| compound | symmetry | system | theory | remark | electron affinity [eV] | measured |
|---|---|---|---|---|---|---|
| HgTe | - | (110) film, about 12 Å thick | GGA-PBEsol | - | 4.45 | - |
| cubic barium dichloride(111) | - | 17.1 Å slab | PBE0@PBE | - | 1.16 | - |
| ordered Ba$_{0.5}$Ca$_{0.5}$Ga$_{2}$P$_{2}$(11$\bar{2}$0) | P$\bar{3}$m1, No. 164 | 3.9 Å slab | r²SCAN | - | 2.55 | - |
| SnGe$_{2}$Se$_{2}$Te(11$\bar{2}$0) | P3m1, No. 156 | 4.2 Å slab | r²SCAN | - | 3.90 | - |
| Pb$_{6}$S$_{3}$SeTe$_{2}$(110) | P2/m, No. 10 | 3.8 Å slab | LDA | - | 4.00 | - |
| Na$_{2}$HCl | - | (11$\bar{2}$0)-oriented film, thickness ≈ 7 Å, indexed as {110} in the underlying cubic cell, I substituted for the outermost Cl | GGA-PBE | - | 1.99 | - |
| wurtzite zinc(II) oxide(10$\bar{1}$0) | - | 11.2 Å slab | GGA-PBE | - | 4.86 | electron affinity = 4.6 eV ((10-10) face) |
| bismuth monophosphide(11$\bar{2}$0) | R3m, No. 160 | 10.2 Å slab | PBE+D3(BJ) | - | 3.99 | - |
| WSSe | Cm, No. 8 | 2D sheet, 2-layer stack | LDA | - | 3.61 | - |
| CsI | - | (110) film, about 11 Å thick | HSEsol | - | 1.54 | - |
| SnPS3 | - | Ga substituting for Sn in a sheet, 1 in 6 | GGA-PBE | - | 4.91 | - |
| ordered Sn$_{0.5}$Si$_{0.5}$O$_{2}$ | - | (100)-oriented film, ca. 9 Å thick, in the ordered crystal's own setting | GGA-PBE | - | 5.55 | - |
| scandium sesquitelluride | R$\bar{3}$m, No. 166 | 2D sheet, 1-layer slab | PBE+D3(BJ) | - | 4.76 | - |
| InAlAsP | P3m1 | (11-20) surface, 8.2 Å film | GGA-PBE | - | 3.79 | - |
| tantalum(V) oxide(010) | Cmmm, No. 65 | 19.7 Å slab | GGA-PBE | - | 4.66 | Ta2O5 (phase not stated): electron affinity = 3.3 eV |
| 2H-carborundum(11$\bar{2}$0) | - | 7.7 Å film with H-terminated surfaces | WC | - | 2.18 | - |
| tin(II) sulfide(010) | Pnma, No. 62 | 6.0 Å slab | GGA-PBEsol | - | 4.27 | SnS (Pnma): electron affinity = 3.65 eV (single crystal, 300 K, XPS and IPES) |
| MgZnSe2 | R3m | (11-20) surface, 4.1 Å film | PBE0@PBE | - | 2.75 | - |
| ordered Ga$_{0.75}$Al$_{0.25}$N(010) | Cm, No. 8 | 6.4 Å slab | WC | - | 3.87 | - |
| ordered Al$_{0.5}$Ga$_{0.5}$N(11$\bar{2}$0) | P3m1, No. 156 | 4.7 Å slab | PBE0@PBE | - | 3.11 | - |
| ordered Mg$_{0.5}$Cd$_{0.5}$Se(11$\bar{2}$0) | R3m, No. 160 | 10.8 Å slab | PBE+D3(BJ) | - | 4.04 | - |
| zinc-blende gallium(III) phosphide(110) | - | 3.9 Å slab | GGA-PBEsol | - | 3.60 | electron affinity = 3.74 eV ((110) face, photoemission ionisation energy less the band gap) |
| alpha-cristobalite-like carbon dioxide(101) | - | 9.9 Å slab | HSE03 | - | 4.24 | - |
| hafnium dioxide(100) | P4$_{2}$/nmc, No. 137 | 5.4 Å slab | GGA-PBE | - | 2.21 | HfO2 (phase not stated): electron affinity = 2.7 eV |
| ordered PbSe$_{0.8}$Te$_{0.2}$(100) | C2/m, No. 12 | 18.9 Å slab | optB86b-vdW | - | 4.12 | - |
| ordered NiCl$_{1.5}$Br$_{0.5}$ | C2/m, No. 12 | 2D sheet, 2-layer stack | rev-vdW-DF2 | - | 5.70 | - |
| Bi2Te3 | R-3m | sheet, 3 layers | revPBE+D3(BJ) | - | 4.09 | Bi2Te3 (R-3m): electron affinity = 5.2 eV |
| GaAlO$_{3}$ | - | (100)-oriented film, roughly 12 angstroms thick, using the ordered phase's crystallographic axes, outermost aluminum atoms replaced by scandium | revPBE | - | 2.94 | - |
| InGaSe2 | R3m | sheet, 1 layer | PBE+D3 | doubtful | 4.41 | - |
| silicon dioxide(010) | Cc, No. 9 | 13.2 Å slab | GGA-PBE | - | 4.92 | SiO2 (phase not stated): electron affinity = 0.9 eV |
| beta-gallia(100) | - | 18.2 Å slab | GGA-PBE | - | 5.01 | electron affinity = 4 eV (single crystal, (100) face, photoemission spectroscopy) |
| norsethite BaMgC$_{2}$O$_{6}$(11$\bar{2}$0) | R$\bar{3}$m, No. 166 | 5.0 Å slab | r²SCAN | - | 2.12 | - |